As measured, In2S3 (tetragonal defect spinel, I41/amd) has a highest zone-centre phonon of 367 cm⁻¹ (Raman scattering). Within r²SCAN, indium sulfide (In2S3) (R-3) (remark: without LO-TO splitting) is found to have a highest zone-center phonon of 333 cm-1.